Simulation summary

We ran r2SCAN+rVV10 on δ-NbN and found that its volume is 11 Å³/atom. When it is measured, the volume is 10.57 Å³/atom (diffraction). When Cd2SSe (space group R-3m) is calculated with DFT (PBE), the volume is 22 Å³/atom. When LiBiO<sub>3</sub> (space group R-3c) (at a pressure of 2.5 GPa) is calculated with DFT (PBEsol), the volume is 12 Å³/atom. When NiAs-type CoSb is calculated with PET-OMat-S (machine-learned potential), the volume is 17 Å³/atom. When it is measured, the volume is 17.03 Å³/atom (diffraction). When Ba3NiTa2O9 (space group P-3m1) is calculated with DFT (r2SCAN), the volume is 14 Å³/atom. As measured, it has a volume of 13.53 Å³/atom (diffraction). We ran PET-OMat-S (machine-learned potential) on CdHgSSe (space group Pmm2) ((001)-plane biaxial strain: +3.6%) and found that its volume is 29 Å³/atom. When RbCrNb<sub>2</sub>O<sub>7</sub> (space group Pmc2<sub>1</sub>) is calculated with PBE+U, the volume is 14 Å³/atom. We ran vdW-DF-C09 on SiGeC<sub>2</sub> (space group P-6m2) ((10-10)-plane biaxial strain: -2.25%) and found that its volume is 14 Å³/atom. When TiCoAgAl (space group P4mm) (-2.4% biaxial strain in the (001) plane) is calculated with EAM (force field) (remark: doubtful: it relaxed to a cell whose proportions differ from the given one's by over 8%), the volume is 16 Å³/atom. When rocksalt GeS (space group Fm-3m) (at a pressure of 5 GPa) is calculated with DFT (r2SCAN), the volume is 18 Å³/atom. As measured, GeS (Pnma) at ambient pressure has a volume of 20.48 Å³/atom (diffraction). When HfZr4N5 (space group R-3m) (+2% biaxial strain in the (0001) plane) is calculated with DFT (PBE), the volume is 12 Å³/atom. When L11 CoPt (space group R-3m) (spins alternating (10-11) planes) is calculated with DFT (PBEsol), the volume is 13 Å³/atom. In the lab, CoPt (P4/mmm) shows a volume of 13.34 Å³/atom (diffraction).